| crystal | symmetry | case | functional | remark | result | expt. |
|---|---|---|---|---|---|---|
| AsCHfZr | P4/mmm | - | PBEsol | - | average DOS within approximately ±0.2 eV of the Fermi level 0.323 states/eV per atom; average band velocity magnitude at E_F 7.315 10⁵ m/s; G_VRH 107.2 GPa; E_Hill 265.6 GPa; c11 308.0 GPa; c12 147.7 GPa | - |
| SrMgSi | P-6m2 | on the lattice of SrAlSi | PBE+D3(BJ) | - | average DOS within approximately ±0.2 eV of the Fermi level 0.399 states/eV per atom; average band velocity magnitude at E_F 3.171 10⁵ m/s | - |
| alpha-Sn | Fd-3m | at 2 GPa | r2SCAN+rVV10 | - | average DOS within approximately ±0.2 eV of the Fermi level 0.017 states/eV per atom | - |
| NiAs-type ZrTe | P63/mmc | - | r²SCAN | - | average DOS within approximately ±0.2 eV of the Fermi level 0.381 states/eV per atom; in-plane Drude plasma frequency 2.701 eV; direction-averaged ρλ 33.30 10⁻¹⁶ Ω m²; in-plane ρλ product 34.11 10⁻¹⁶ Ω m²; ρ_0λ along c 31.80 10⁻¹⁶ Ω m² | - |
| Nb2WCN2 | P-6m2 | - | PBEsol | - | average DOS within approximately ±0.2 eV of the Fermi level 0.269 states/eV per atom; G_VRH 206.7 GPa; E_Hill 515.4 GPa; c11 589.8 GPa; c12 245.4 GPa; c13 161.4 GPa | - |
| TaWGe4 | P4/mmm | - | RPBE | - | average DOS within approximately ±0.2 eV of the Fermi level 0.309 states/eV per atom | - |
| platinum (Pt) | Fm-3m | at p = 10 GPa | LDA | - | average DOS within approximately ±0.2 eV of the Fermi level 1.658 states/eV per atom; average band velocity magnitude at E_F 4.612 10⁵ m/s | - |
| tetragonal titanium hydride | - | - | LDA (VWN) | - | average DOS within approximately ±0.2 eV of the Fermi level 0.388 states/eV per atom; average band velocity magnitude at E_F 2.456 10⁵ m/s; ħω_p (directional average) 3.166 eV; in-plane Drude plasma frequency 3.095 eV; c-axis unscreened plasma energy 3.303 eV; direction-averaged ρλ 14.83 10⁻¹⁶ Ω m² | - |
| NiAl | P4/mmm | on the lattice of NiZn | PBEsol | - | average DOS within approximately ±0.2 eV of the Fermi level 0.503 states/eV per atom; average band velocity magnitude at E_F 5.987 10⁵ m/s; largest local spin magnetic moment μ_spin 0.000 μ_B | - |
| Al4Ba | I4/mmm | - | r²SCAN | - | average DOS within approximately ±0.2 eV of the Fermi level 0.243 states/eV per atom | - |
| RhAl3 | P-6m2 | - | PBEsol | - | average DOS within approximately ±0.2 eV of the Fermi level 0.462 states/eV per atom; G_VRH 33.28 GPa; E_Hill 90.79 GPa; c11 171.2 GPa; c12 77.87 GPa; c13 68.53 GPa | - |
| B2 AlIr | Pm-3m | at p = 10 GPa | MS2 | doubtful | average DOS within approximately ±0.2 eV of the Fermi level 0.220 states/eV per atom | - |
| MoSi2-type Ni2Ta | - | - | r²SCAN | - | average DOS within approximately ±0.2 eV of the Fermi level 0.392 states/eV per atom; average band velocity magnitude at E_F 4.523 10⁵ m/s; ħω_p (directional average) 4.301 eV; in-plane Drude plasma frequency 4.493 eV; c-axis unscreened plasma energy 3.886 eV; direction-averaged ρλ 13.32 10⁻¹⁶ Ω m² | - |
| CMoTi | P3m1 | - | LDA | - | average DOS within approximately ±0.2 eV of the Fermi level 0.637 states/eV per atom; average band velocity magnitude at E_F 2.039 10⁵ m/s | - |
| α-hafnium | - | - | LDA | - | average DOS within approximately ±0.2 eV of the Fermi level 0.813 states/eV per atom; average band velocity magnitude at E_F 3.794 10⁵ m/s | - |
| ScPt2In | Fm-3m | - | r²SCAN | - | average DOS within approximately ±0.2 eV of the Fermi level 0.426 states/eV per atom; average band velocity magnitude at E_F 8.011 10⁵ m/s | - |
| NiAs-type CuSn | P6_3/mmc | at p = 4 GPa | r²SCAN | - | average DOS within approximately ±0.2 eV of the Fermi level 0.283 states/eV per atom; average band velocity magnitude at E_F 11.92 10⁵ m/s; ħω_p (directional average) 8.357 eV; in-plane Drude plasma frequency 8.678 eV; c-axis unscreened plasma energy 7.674 eV; direction-averaged ρλ 9.094 10⁻¹⁶ Ω m² | - |
| silver (Ag) | Fm-3m | under biaxial strain of -3% in the (001) plane, other dimensions fixed | WC | - | average DOS within approximately ±0.2 eV of the Fermi level 0.247 states/eV per atom; average band velocity magnitude at E_F 14.80 10⁵ m/s; ħω_p (directional average) 9.524 eV; in-plane Drude plasma frequency 9.521 eV; c-axis unscreened plasma energy 9.528 eV; direction-averaged ρλ 8.164 10⁻¹⁶ Ω m² | unstrained Ag (Fm-3m): plasma energy 9.1 eV (300 K, infrared Drude fit), plasma energy 8.9 eV (Drude fit to optical data), plasma energy 8.88 eV (Drude fit to reflectance) |
| MoSiAs | P4/nmm | on the lattice of TaSiAs | PBEsol | - | average DOS within approximately ±0.2 eV of the Fermi level 0.608 states/eV per atom | - |
| MoSi2-type Ti2Pd | I4/mmm | +0.75% biaxial strain in the (001) plane | vdW-DF-cx | - | average DOS within approximately ±0.2 eV of the Fermi level 0.610 states/eV per atom; average band velocity magnitude at E_F 4.258 10⁵ m/s | - |
| WC-type niobium nitride | - | - | MS2 | - | average DOS within approximately ±0.2 eV of the Fermi level 0.096 states/eV per atom | - |
| CN2NbTi2 | I4mm | - | PBEsol | - | average DOS within approximately ±0.2 eV of the Fermi level 0.312 states/eV per atom; G_VRH 199.7 GPa; E_Hill 489.6 GPa; c11 571.5 GPa; c12 228.0 GPa; c13 118.4 GPa | - |
| Ag2Sn | Fm-3m | - | r²SCAN | - | average DOS within approximately ±0.2 eV of the Fermi level 0.381 states/eV per atom; average band velocity magnitude at E_F 11.55 10⁵ m/s | - |
| TiTaN | P3m1 | - | PBEsol | - | average DOS within approximately ±0.2 eV of the Fermi level 0.268 states/eV per atom; average band velocity magnitude at E_F 3.766 10⁵ m/s; G_VRH 131.0 GPa; E_Hill 333.9 GPa; c11 453.6 GPa; c12 154.8 GPa | - |